When ordered AlP0.6Sb0.4 [Cm] is calculated with PET-MAD-S 1.6 (machine-learned potential), the volume is 23.8 Å3/atom.
Experimentally, TiO2 (P42/mnm) has a volume of 10.41 Å³/atom (diffraction). We ran DFT (PBEsol) on TiO2 [P3221] and found that its volume is 19.7 Å3/atom.
When MgB2H8 [P42nm] is calculated with PET-OMat-S+D3(BJ) (machine-learned potential), the volume is 8.2 Å3/atom.
We ran PET-OMat-S (machine-learned potential) on Si2GeC [I212121] and found that its volume is 15.5 Å3/atom.
We ran DFT (PBE) on ordered Sn0.1Si0.4Ge0.5 [Cm] and found that its volume is 23.3 Å3/atom.
We ran MACE-MPA-0+D3(BJ) (machine-learned potential) on ordered In0.8Ga0.2Sb [Cm] and found that its volume is 33.4 Å3/atom.
When Cu3AgSO [R3m] is calculated with MACE-MPA-0 (machine-learned potential) (remark: doubtful: it relaxed to a cell whose proportions differ from the given one's by over 8%), the volume is 17.7 Å3/atom.
When PbCdSe2 [P4/mmm] is calculated with DFT (LDA), the volume is 24.6 Å3/atom.
When ZrC (Fm-3m) is measured, the volume is 12.98 Å³/atom (298 K, diffraction). When ZrC [P63/mmc] is calculated with PET-OMat-S (machine-learned potential), the volume is 15.4 Å3/atom.
In experiments on Ti (P63/mmc), the volume is 17.64 Å³/atom (diffraction). When hcp Ti is calculated with MACE-MPA-0 (machine-learned potential), the volume is 17.3 Å3/atom.
When CaPbI4 [P2/m] is calculated with PET-MAD-S 1.6+D3(BJ) (machine-learned potential), the volume is 41.3 Å3/atom.
We ran DFT (PBE) on HfTiN2 [P4/mmm] and found that its volume is 10.8 Å3/atom.
We ran DFT (PBE) on TiTaAlC [P-3m1] and found that its volume is 14.2 Å3/atom.
When Al3As2Sb [P3m1] is calculated with DFT (PBE), the volume is 25.7 Å3/atom.
We ran DFT (PBEsol) on AlNbO4 [P21] and found that its volume is 9.8 Å3/atom.
When Fe2CoPt3Ni2 [R3m] is calculated with PET-OMat-S (machine-learned potential), the volume is 13.2 Å3/atom.
In the lab, Na3Sb (P63/mmc) shows a volume of 29.48 Å³/atom (diffraction). When Na3As-type Na3Sb is calculated with PET-OMat-S (machine-learned potential), the volume is 29.9 Å3/atom.
We ran DFT (PBE) on Ti3VCN [Imm2] and found that its volume is 12.6 Å3/atom.
When ZrO2 (P21/c) is measured, the volume is 11.88 Å³/atom (diffraction). When rutile-type ZrO2 is calculated with DFT (PBE), the volume is 13.2 Å3/atom.
In the lab, Ge (Fd-3m) shows a volume of 22.64 Å³/atom (298 K, diffraction). When Ge is calculated with DFT (PBE), the volume is 24.0 Å3/atom.
We ran DFT (PBE) on SrCu2Sb2 [P4/nmm] and found that its volume is 23.0 Å3/atom.
We ran DFT (PBE) on In4NPAs2 [P1] and found that its volume is 25.5 Å3/atom.
When CoI2 [P-3m1] is calculated with rev-vdW-DF2, the volume is 26.7 Å3/atom.
Experiment gives SnSe (Fm-3m) a volume of 27.27 Å³/atom (diffraction). When rock-salt SnSe [Fm-3m] is calculated with DFT (LDA), the volume is 25.5 Å3/atom.
When CoNiSi2 [P21] is calculated with DFT (r2SCAN), the volume is 10.8 Å3/atom.
When TiP2O7 [P21] is calculated with MACE-MPA-0+D3(BJ) (machine-learned potential), the volume is 13.2 Å3/atom.
In experiments on RbF (Fm-3m), the volume is 22.43 Å³/atom (diffraction). We ran SevenNet-0+D3(BJ) (machine-learned potential) on B1 RbF and found that its volume is 22.7 Å3/atom.
When CoGa3 (P42/mnm) is measured, the volume is 15.33 Å³/atom (diffraction). We ran MACE-MPA-0 (machine-learned potential) on CoGa3 [P42/mnm] and found that its volume is 15.7 Å3/atom.
We ran PET-OMat-S (machine-learned potential) on ordered In0.5Ga0.5As0.5Sb0.5 [P3m1] and found that its volume is 30.2 Å3/atom.
When WSe3 [P4/ncc] is calculated with PBE+D3(BJ), the volume is 27.9 Å3/atom.
When Sc3Ga2AlN6 [Cm] is calculated with MACE-MPA-0 (machine-learned potential), the volume is 12.8 Å3/atom.
We ran DFT (PBEsol) on EuPd2Si2 [I4/mmm] and found that its volume is 17.2 Å3/atom.